tetragonal As₂BaFe₂, (001) plane strained biaxially by +1% by PBE -> density of states within about 0.2 eV of the Fermi level 0.571 states/eV per atom
LaLuO2S (P3m1), +1.5% biaxial strain in the (0001) plane by PBE (remark: doubtful) -> lattice constant c 7.904 Å, shortest distance from O to its first shell of neighbours 1.962 Å
BrN₂PTa₂ (Pc) by PBEsol (remark: doubtful: it includes the strain energy of another functional's geometry) -> energy of formation -0.75 eV per atom
HfO₆Pb₂Ti (Amm2) by r2SCAN -> energy of formation -2.71 eV per atom
AuZn (R-3m) by LDA -> volume 15.2 Å³ per atom [experiment: AuZn (Pm-3m): volume = 15.48 Å³/atom (diffraction)]
AuCu2Ti (F-43m) by PBEsol -> energy of formation -0.18 eV per atom
NiPd (R3̄m) by r2SCAN (remark: doubtful: it includes the strain energy of another functional's geometry) -> energy of formation 0.04 eV per atom
ordered W₀.₅Mo₀.₅N (Pmm2) by SevenNet-0 (machine-learned potential) -> volume 10.4 Å³ per atom
ordered Hg₀.₅Cd₀.₅Te (F4̄3m) by rev-vdW-DF2 -> volume 36.5 Å³ per atom
B2 W₀.₅Mo₀.₅ by PBEsol -> volume 15.5 Å³ per atom
BaGeO₆Zr₂ (Pmm2) by PBE -> density 5.435 g/cm³, mean distance to the nearest neighbour 2.139 Å, lattice constant a 4.198 Å, lattice constant b 8.361 Å, lattice constant c 4.251 Å, mean distance from the Ge site to its 4 nearest neighbours 2.209 Å
HfVN2 (P-6m2) by PBEsol (remark: without LO-TO splitting) -> top optical phonon 674 cm⁻¹